Simulation summary

1. Sr2ZnGe2OS6 in P-421m: r2SCAN meta-GGA computed widest gap near the Fermi level 2.863 eV, computed gap between filled and empty levels 2.863 eV [lab value: band gap = 3.73 eV (tetragonal)]
2. Ba2CaUO6 in P21/c, neutral Ba-on-U antisite, 40-atom cell: DD-r²SCANH (remark: doubtful) computed widest gap near the Fermi level 1.666 eV
3. MgTiNi2Sb2 in I-42d: HSE06 hybrid DFT computed widest gap near the Fermi level 0.561 eV, computed gap between filled and empty levels 0.561 eV [lab value: MgTiNi2Sb2 (alloy, F-43m): band gap = 0.22 eV (thermal activation of electrical conductivity)]
4. In6AlP7 in R3m, lead incorporated on the indium sublattice (site 2 of 6), 1 out of 18: r²SCANh computed widest gap near the Fermi level 0.758 eV, computed gap between filled and empty levels 0.000 eV
5. MgTa2N4 in Cmcm, neutral missing tantalum atom, 42 atoms per supercell: HSE06 hybrid DFT computed widest gap near the Fermi level 0.390 eV, computed gap between filled and empty levels 0.000 eV, largest spin moment on one atom 1.370 μB
6. Si15C in Cmm2: HSE06 hybrid DFT computed widest gap near the Fermi level 0.950 eV, computed gap between filled and empty levels 0.950 eV
7. Ga13Pb2Al10N25 in P1, middle pair: r²SCAN+rVV10 computed widest gap near the Fermi level 1.773 eV, computed gap between filled and empty levels 0.325 eV
8. Zn4Se3Te in Pmm2: r²SCANh computed widest gap near the Fermi level 2.204 eV, computed gap between filled and empty levels 2.204 eV
9. Mg2Cd3S5 in R3m: r2SCAN meta-GGA computed widest gap near the Fermi level 2.153 eV, computed gap between filled and empty levels 2.153 eV
10. ScAs3S6 in P21/m, phosphorus incorporated on the arsenic sublattice (site 1 of 3), 1 out of 12: DD-r²SCANH (remark: doubtful: the cells may differ in a second way, such as a distortion that only some of them made, so their differences needn't come from the stated change) computed widest gap near the Fermi level 1.259 eV, computed gap between filled and empty levels 1.259 eV
11. Pb3SnS2Se2 in Pmm2, neutral Pb vacancy (site 2 of 3), 32-atom cell: r2SCAN meta-GGA computed widest gap near the Fermi level 0.354 eV, computed gap between filled and empty levels 0.000 eV
12. In4Al2P3As3 in P3m1: HSEsol computed widest gap near the Fermi level 1.310 eV, computed gap between filled and empty levels 1.310 eV
13. In6SSe8 in Cm, neutral missing selenium atom (site 3 of 8), 45 atoms per supercell: r2SCAN meta-GGA (remark: doubtful: the cells may differ in a second way, such as a distortion that only some of them made, so their differences needn't come from the stated change) computed widest gap near the Fermi level 0.773 eV, computed gap between filled and empty levels 0.773 eV
14. Ba2HfSe4 in P21/m, sodium incorporated on the barium sublattice (site 2 of 2), 6.25% Na doping: HSE06 hybrid DFT computed widest gap near the Fermi level 2.940 eV, computed gap between filled and empty levels 0.000 eV
15. In2AlP2As in Cm, neutral missing aluminum atom (next to 1 As and 3 P), 36 atoms per supercell: revTPSS (remark: doubtful: the moment doesn't fit the electron count, so bands are partly filled on this k-mesh) computed widest gap near the Fermi level 0.393 eV, computed gap between filled and empty levels 0.000 eV
16. VInF3 in Pm-3m, titanium incorporated on the vanadium sublattice, 1 out of 6: r2SCAN meta-GGA (remark: doubtful: the moment doesn't fit the electron count, so bands are partly filled on this k-mesh) computed widest gap near the Fermi level 0.876 eV, computed gap between filled and empty levels 0.000 eV